First-principles data

W3Mo4 in Fmmm, -1.6% biaxial strain in the (001) plane
functional: CHGNet 0.3.0 (machine-learned potential)
cell volume per atom: 15.9 Å3/atom

WAg in Pmma, No. 51
functional: r²SCAN
cell volume per atom: 16.4 Å3/atom

AlB2P2Sb in P3m1, No. 156, 10 GPa
functional: PBE+D3(BJ)
cell volume per atom: 15.3 Å3/atom

Ba3Sn2O7 in I4/mmm, No. 139
functional: GGA-PBEsol
cell volume per atom: 15.3 Å3/atom

ilmenite-type MnNiO3 in R-3, -2.4% biaxial strain in the (11-20) plane
functional: GGA-PBEsol
cell volume per atom: 8.8 Å3/atom

AgIn in P-6m2, +1.5% biaxial strain in the (0001) plane
functional: PET-OMat-S (machine-learned potential)
cell volume per atom: 22.0 Å3/atom

Sr2H2ClBr in P4mm, No. 99, uniaxially strained by +1.6% along [100]
functional: PW91
cell volume per atom: 21.1 Å3/atom

yttrium orthoaluminate in Pnma, No. 62
functional: GGA-PBE
cell volume per atom: 10.5 Å3/atom
measured: YAlO3 (P63/mmc): volume = 12.34 Å³/atom (diffraction)

Nb6Zn7 in R-3m, No. 166, biaxial ε_∥ = -3%, (0001) plane
functional: SevenNet-0 (machine-learned potential)
cell volume per atom: 15.5 Å3/atom

CaZrPd4P4 in C2/m, No. 12
functional: r²SCAN
cell volume per atom: 16.1 Å3/atom

Cu2InAlO4 in P-3m1
functional: GGA-PBE
cell volume per atom: 12.1 Å3/atom

FePd in Pm-3m, at 1.5 GPa
functional: MEAM (force field)
remark: not the ground state
cell volume per atom: 13.0 Å3/atom

ordered Mg0.5Zn0.5O in R-3m, No. 166, uniaxially strained by -2% along [0001]
functional: GGA-PBEsol
cell volume per atom: 9.4 Å3/atom

NiCu3 in Cmmm, No. 65
functional: GGA-PBEsol
cell volume per atom: 11.1 Å3/atom

cesium silver antimony chloride double perovskite in Fm-3m, No. 225
functional: PET-OMat-S (machine-learned potential)
cell volume per atom: 31.8 Å3/atom
measured: volume = 30.32 Å³/atom (213 K, diffraction)

Mo6PtAl in Pm-3, No. 200, uniaxially strained by +1.5% along [111]
functional: EAM (force field)
cell volume per atom: 16.3 Å3/atom

A15 Nb3Sb, biaxial ε_∥ = +1.6%, (001) plane
functional: SevenNet-l3i5 (machine-learned potential)
cell volume per atom: 19.1 Å3/atom
measured: unstrained Nb3Sb (Pm-3n): volume = 18.24 Å³/atom (diffraction)

YPtIn in P-62m
functional: LDA
cell volume per atom: 20.6 Å3/atom

Mg2PrCu9 in P63/mmc
functional: MACE-MPA-0 (machine-learned potential)
cell volume per atom: 15.2 Å3/atom

gamma-molybdenum monocarbide in P-6m2, No. 187
functional: GGA-PBEsol
cell volume per atom: 10.2 Å3/atom

Sr2PtSeO6 in C2/m, No. 12
functional: r²SCAN
cell volume per atom: 15.0 Å3/atom

Sr2HfNbO6 in P4/mmm, No. 123, uniaxially strained by +0.75% along [001]
functional: GGA-PBE
cell volume per atom: 13.9 Å3/atom

2H delafossite copper indium oxide
functional: GGA-PBEsol
cell volume per atom: 13.7 Å3/atom
measured: CuInO2 (R-3m): volume = 13.60 Å³/atom (diffraction)

Sr2VReO6 in Fm-3m, No. 225
functional: GGA-PBEsol
cell volume per atom: 11.6 Å3/atom